DFT results

r²SCAN predicts that orthorhombic SrSc₂O₄ (strontium scandium oxide) (space group No. 40) (+0.5% biaxial strain in the (010) plane) has a calculated smallest direct gap of 4.149 eV. HSE06 predicts that orthorhombic RaMg₂TeS₂ (space group No. 71) (on the lattice of RaMg2SeS2) has a calculated smallest direct gap of 2.156 eV. HSE06 predicts that monoclinic SrV₂O₆ (strontium vanadium oxide) (space group No. 12) (on the lattice of BaV2O6) has a calculated smallest direct gap of 4.564 eV. HSE06 predicts that BaSrSeSO8 (space group P3m1) (-1% biaxial strain in the (10-10) plane) has a calculated smallest direct gap of 6.237 eV. r²SCANh predicts that SrGa2P2 (space group P63/mmc) (on the lattice of SrAl2P2) has a calculated smallest direct gap of 1.321 eV. optB88-vdW gives monoclinic LuO₂ (lutetium oxide) (space group No. 12) a calculated smallest direct gap of 3.510 eV. PBEsol gives tetragonal CuAgZnGeS₄ (space group No. 82) (on the lattice of CuAgZnSnS4) (remark: doubtful: the gap is so narrow that the bands may be crossed or inverted) a calculated smallest direct gap of 0.106 eV. HSE06 gives tetragonal Rb₂TiCl₄Br₂ (space group No. 139) (+2.4% biaxial strain in the (001) plane, other dimensions held) a calculated smallest direct gap of 3.157 eV. optPBE-vdW predicts that rhombohedral LiThNTe (space group No. 166) has a calculated smallest direct gap of 1.200 eV. HSE06 gives Si2N2O (space group Cmc21) a calculated smallest direct gap of 6.567 eV. LDA predicts that AlSiS (space group R-3m) (+1.5% biaxial strain in the (0001) plane) has a calculated smallest direct gap of 1.218 eV. sX-LDA predicts that tetragonal Ge₂Si (space group No. 141) (+1% biaxial strain in the (110) plane) has a calculated smallest direct gap of 0.685 eV. r²SCAN predicts that trigonal Ga₆Se₅S (space group No. 156) (+1.6% uniaxial strain along [1-100]) has a calculated smallest direct gap of 1.321 eV. DD-r²SCANH predicts that monoclinic Mg₂Cd₂Zn₂Se₅S (space group No. 5) has a calculated smallest direct gap of 2.958 eV. LDA gives monoclinic CsAgAu₂Se₂ (cesium silver gold selenide) (space group No. 12) a calculated smallest direct gap of 1.470 eV. rVV10 predicts that orthorhombic Li₃TaSe₂Te₂ (space group No. 35) has a calculated smallest direct gap of 2.299 eV. PBEsol gives orthorhombic BeZnTe₂ (beryllium zinc telluride) (space group No. 31) (+1.2% uniaxial strain along [001]) a calculated smallest direct gap of 1.827 eV. PBEsol gives orthorhombic AuS₂Cl (space group No. 20) a calculated smallest direct gap of 1.217 eV. SCAN+rVV10 gives orthorhombic In₃AlSb₄ (indium aluminum antimonide) (space group No. 25) a calculated smallest direct gap of 0.213 eV. r²SCANh predicts that tetragonal Ge₂HfO₄ (space group No. 135) has a calculated smallest direct gap of 2.845 eV. revTPSS gives ceria (CeO2) (space group Fm-3m) (-4.5% biaxial strain in the (110) plane, other dimensions held) a calculated smallest direct gap of 2.349 eV. As measured, unstrained CeO2 (fluorite, Fm-3m) has a smallest direct gap of 3.37 eV (powder, diffuse reflectance). DD-r²SCANH gives tetragonal CdGeN₂ (space group No. 122) (+1.6% biaxial strain in the (001) plane, other dimensions held) a calculated smallest direct gap of 1.879 eV. HSE06 predicts that rock-salt InN (space group Fm-3m) (-2.4% biaxial strain in the (110) plane, other dimensions held) has a calculated smallest direct gap of 2.334 eV, an energy relative to the unstrained cell of 22.33 meV/atom and a mean in-plane stress, positive in tension of -12.64 GPa. Measurements on unstrained InN (P63mc) find a band gap of 0.7 eV (300 K, direct). HSE06 predicts that monoclinic Zn₄TeS₃ (space group No. 6) (remark: doubtful: the cells may differ in a second way, such as a distortion that only some of them made, so their differences needn't come from the stated change) has a calculated smallest direct gap of 2.045 eV.